Simulation summary

PbSnSSe (space group P4/mmm, no. 123), uniaxial strain ε = -1% along [110]; PET-OMat-S (machine-learned potential) (remark: without LO-TO splitting); highest optical phonon frequency at Γ 94 cm^-1
ThHg2 (space group P63/mmc, no. 194), biaxially strained by -2.4% in the (10-10) plane; MACE-MPA-0 (machine-learned potential) (remark: without LO-TO splitting); highest optical phonon frequency at Γ 133 cm^-1
Fe7Ru (space group P-6m2, no. 187); PBEsol (remark: without LO-TO splitting); highest optical phonon frequency at Γ 328 cm^-1
rock-salt InAs (space group Fm-3m), +1.6% biaxial strain in the (111) plane; r²SCAN (remark: without LO-TO splitting); highest optical phonon frequency at Γ 108 cm^-1; vs experiment: unstrained InAs (F-43m): highest zone-centre phonon 215 cm⁻¹ (polycrystal, far-infrared reflectivity)
wurtzite CdSe (space group P63mc, no. 186), +3% [11-20] uniaxial strain, lateral dimensions fixed; PBE (remark: without LO-TO splitting); highest optical phonon frequency at Γ 168 cm^-1
Cs4SnGeBr12 (space group R-3m); SevenNet-0 (machine-learned potential) (remark: without LO-TO splitting); highest optical phonon frequency at Γ 223 cm^-1
alpha-Sn (space group Fd-3m, no. 227); PBE+SOC (remark: without LO-TO splitting); highest optical phonon frequency at Γ 181 cm^-1; vs experiment: Sn (diamond cubic (alpha-Sn), Fd-3m): highest zone-centre phonon 198 cm⁻¹ (film, 300 K, Raman spectroscopy)
InGa2Al3P6 (space group P31m, no. 157); PBE (remark: without LO-TO splitting); highest optical phonon frequency at Γ 415 cm^-1
BaSc2SnO6 (space group R32); PBE+U+D3(BJ)-ATM (remark: without LO-TO splitting); highest optical phonon frequency at Γ 722 cm^-1
delta-MoC; AM05 (remark: without LO-TO splitting); highest optical phonon frequency at Γ 409 cm^-1
Mn3Fe3Ga2 (space group C2/m, no. 12); PET-OMat-S (machine-learned potential) (remark: without LO-TO splitting); highest optical phonon frequency at Γ 275 cm^-1
InS (space group R3m, no. 160); PBE+D4 (remark: without LO-TO splitting); highest optical phonon frequency at Γ 291 cm^-1; vs experiment: InS (Pnnm): highest zone-centre phonon 317.6 cm⁻¹ (single crystal, 300 K, Raman scattering)
YSc2InN4 (space group I4/mmm, no. 139); PBEsol (remark: without LO-TO splitting); highest optical phonon frequency at Γ 538 cm^-1
TaAs (space group P-6m2), +1.5% biaxial strain in the (0001) plane; PBE (remark: without LO-TO splitting); highest optical phonon frequency at Γ 239 cm^-1; vs experiment: TaAs (I41md): highest zone-centre phonon 261 cm⁻¹ (at room temperature, by polarised Raman scattering, on a single crystal)
B1 AlP; PBEsol+D3 (remark: without LO-TO splitting); highest optical phonon frequency at Γ 260 cm^-1; vs experiment: AlP (zincblende, F-43m): zone-centre TO phonon 54.5 meV
FeSi-type RuSi (space group P213); PBEsol (remark: without LO-TO splitting); highest optical phonon frequency at Γ 447 cm^-1
SnS2 (space group Ibam, no. 72); rVV10 (remark: without LO-TO splitting); highest optical phonon frequency at Γ 368 cm^-1; vs experiment: SnS2 (P-3m1): highest zone-centre phonon 339 cm⁻¹ (single crystal, room-temperature far-infrared reflectivity)
CaCdSn2 (space group P4/mmm, no. 123); PBE (remark: without LO-TO splitting); highest optical phonon frequency at Γ 188 cm^-1
ordered In0.5Ga0.5N (space group P3m1, no. 156), at 6 gigapascals; PBEsol (remark: without LO-TO splitting); highest optical phonon frequency at Γ 679 cm^-1
NaAgClBr (space group R3m, no. 160), biaxially strained by +3% in the (0001) plane; MACE-MPA-0 (machine-learned potential) (remark: without LO-TO splitting); highest optical phonon frequency at Γ 143 cm^-1
ZrPdS4 (space group P2/m, no. 10); vdW-DF-C09 (remark: without LO-TO splitting); highest optical phonon frequency at Γ 339 cm^-1
NbV (space group Pm-3m, no. 221), lattice parameters set to NbW values; PBEsol (remark: without LO-TO splitting); highest optical phonon frequency at Γ 214 cm^-1
CoAg (space group Pm-3m); MACE-MPA-0 (machine-learned potential) (remark: without LO-TO splitting); highest optical phonon frequency at Γ 178 cm^-1
CdO (space group P42/mnm, no. 136); PET-OMAD-S (machine-learned potential) (remark: without LO-TO splitting); highest optical phonon frequency at Γ 476 cm^-1; vs experiment: CdO (rocksalt, Fm-3m): highest zone-centre phonon 262 cm⁻¹ (infrared measurements)